Computed values

L12 AuAg3; DFT (PBEsol); volume per atom 17 A^3/atom
GaAlN2 in F-43m; DFT (PBE); volume per atom 11 A^3/atom
AgZr2 in Fd-3m; MEAM (force field); volume per atom 22 A^3/atom; vs lab value: AgZr2 (I4/mmm): volume 21.08 Å³/atom (diffraction)
Y2TaNbO8 in C222, +1.2% uniaxial strain along [001]; DFT (PBE); volume per atom 15 A^3/atom
CdAg2 in Fd-3m; vdW-DF-cx; volume per atom 19 A^3/atom
orthorhombic Ge2N2O in No. 36; DFT (PBE); volume per atom 14 A^3/atom; vs lab value: volume 13.68 Å³/atom (diffraction)
tetragonal LiPt2InF8 in No. 97; DFT (PBE); volume per atom 13 A^3/atom
In5P3As2 in I-4m2, +0.5% uniaxial strain along [100]; MACE-MPA-0 (machine-learned potential); volume per atom 28 A^3/atom
cubic Ni2MnIn in No. 225, -1.6% equibiaxial strain in (001); PET-OMat-S (machine-learned potential); volume per atom 14 A^3/atom; vs lab value: unstrained Ni2MnIn (Fm-3m): volume 14.01 Å³/atom (diffraction)
trigonal HfPt2Se6 in No. 164, [1-100] axis strained uniaxially by -0.5%; PBE+D3(BJ); volume per atom 21 A^3/atom
tetragonal HfNbTa2Mo4 in No. 123; r2SCAN meta-GGA; volume per atom 17 A^3/atom
tetragonal PbSiGe2 in No. 115, atomic ordering with P222 symmetry; DFT (PBEsol); volume per atom 26 A^3/atom
monoclinic ordered Ga0.875Al0.125As in No. 6; r2SCAN meta-GGA; volume per atom 23 A^3/atom
tetragonal EuRu2Ge2 in No. 139; DFT (PBE); volume per atom 19 A^3/atom
hexagonal MoReSe4 in No. 187; r²SCAN+rVV10 (remark: doubtful); volume per atom 21 A^3/atom
Mo2S2SeTe in P3m1, -1% uniaxial strain along [11-20]; PBE+D3(BJ); volume per atom 19 A^3/atom
CuInW2O8 in P2, +1% uniaxial strain along [001]; DFT (PBE); volume per atom 12 A^3/atom; vs lab value: unstrained CuInW2O8 (C2/c): volume 11.68 Å³/atom (diffraction)
tetragonal ordered Mg0.2Zn0.8O in No. 119, [001] axis strained uniaxially by -0.75%; r2SCAN meta-GGA; volume per atom 12 A^3/atom
tetragonal MnFePd6 in No. 123; SevenNet-l3i5 (machine-learned potential); volume per atom 15 A^3/atom
cubic Co20Al3B6 in No. 225; DFT (PBE); volume per atom 10 A^3/atom
rhombohedral Y2O3 in No. 167; DFT (PBEsol); volume per atom 14 A^3/atom; vs lab value: Y2O3 (Ia-3): volume 14.91 Å³/atom (diffraction)
Mg7ZnO8 in Cmmm, -1.5% uniaxial strain along [100]; rigid-ion Morse (force field); volume per atom 9 A^3/atom
rhombohedral AlGaO3 in No. 161, +1% equibiaxial strain in (11-20); PBE+D3; volume per atom 9 A^3/atom
rhombohedral ordered Zr0.5Ti0.5Ge in No. 166, [0001] axis strained uniaxially by +0.8%; PET-MAD-S 1.6 (machine-learned potential); volume per atom 19 A^3/atom
ε-TaN in No. 189; MACE-MPA-0 (machine-learned potential); volume per atom 11 A^3/atom; vs lab value: volume 11.34 Å³/atom (diffraction)
SiSn in Pmm2; PET-OMAD-S (machine-learned potential); volume per atom 27 A^3/atom
hexagonal Ir5B4 in No. 194; DFT (PBEsol); volume per atom 11 A^3/atom
MgO in Fm-3m, at 1.5 GPa; rigid-ion Morse (force field); volume per atom 9 A^3/atom; vs lab value: MgO (Fm-3m) at ambient pressure: volume 9.44 Å³/atom (diffraction)
rhombohedral ordered InAl0.75Ga0.25Se3 in No. 146; DFT (PBE); volume per atom 24 A^3/atom
orthorhombic Si8CGe7 in No. 38, [100] axis strained uniaxially by +2%; r2SCAN meta-GGA; volume per atom 20 A^3/atom
rhombohedral KO3Br in No. 160, -3% equibiaxial strain in (0001); PBE+D3; volume per atom 17 A^3/atom; vs lab value: unstrained KO3Br (R3m): volume 16.95 Å³/atom (diffraction)
rhombohedral CrNbCSi in No. 160, +2% equibiaxial strain in (0001); PET-OMat-S (machine-learned potential); volume per atom 13 A^3/atom